DFT results

Task: estimate the mBJ result for sodium selenate (Fddd, No. 70).
Answer: average electron effective mass 0.95 m0

Q: What does PBEsol give for CoPt2Si6 (Immm, No. 71)?
A: The ΔE_f is -0.55 eV per atom.

Q: What does r2SCAN give for the point defect Cd_Tl in AuCu3-type LaTl3 (1 in 24)?
A: The a-axis length is 4.858 Å, the average distance from the dopant site to its 12 nearest neighbors is 3.406 Å and the relative change in volume per atom is -0.364 %.

Task: estimate the PET-OMat-S (machine-learned potential) result for lithium orthothioborate (Pnma, No. 62).
Answer: ΔE_f -1.06 eV per atom

Task: estimate the PBE+D3(BJ) result for a freestanding sheet of rhombohedral bismuth selenide (3 layers).
Answer: theoretical E_g (direct) 0.397 eV
Experiment gives Bi2Se3 (tetradymite-type, 6 quintuple layers, R-3m) an optical gap of 0.5 eV (few layers, film, 6 layers, optical absorption).

Q: What does r²SCAN+D3(BJ) give for a neutral W-on-Mo antisite (site 1 of 3) in WMo3S8 (Pmm2) (24-atom cell)?
A: The average displacement of first-nearest-neighbor atoms away from the defect site is -0.001 Å and the max. displacement of host atoms is 0.006 Å.

Q: What does PBE0 give for the point defect Li_Na in sodium lanthanum titanate (I-42m, No. 121) (1 in 4)?
A: The theoretical largest energy gap near the Fermi level is 4.300 eV and the theoretical gap between the highest occupied and lowest unoccupied levels is 4.300 eV.

Task: estimate the r2SCAN result for a vanadium atom occupying a W lattice site (next to 10 Si) in W2GeSi3 (Cmmm, No. 65) (1 in 8).
Answer: ΔE_sub -0.42 eV

Task: estimate the PBE result for the point defect Cr_Mn (next to 4 Fe and 4 Mn) in Mn3Fe3Si2 (R3m, No. 160) (8.33% Cr) (remark: doubtful).
Answer: a-axis length 3.956 Å, lattice parameter c 19.41 Å, average distance from the dopant site to its 8 nearest neighbors 2.412 Å and relative change in volume per atom -0.301 %

Task: estimate the PET-MAD-S 1.6 (machine-learned potential) result for rock salt scandium nitride.
Answer: bulk modulus B 202 GPa
As measured, ScN (Fm-3m) has a bulk modulus of 221 GPa (powder, synchrotron XRD in a diamond anvil cell to 53.9 GPa).

Q: What does MACE-MPA-0 (machine-learned potential) give for a (100)-oriented Ni2GaAs surface (Pmn21, No. 31) (6.9 Å film)?
A: The surface energy σ is 1.15 J/m2.

Task: estimate the r²SCAN+rVV10 result for the (0001) surface of WMo2 (P-3m1) (13.6 Å film).
Answer: E_vac − E_F 4.21 eV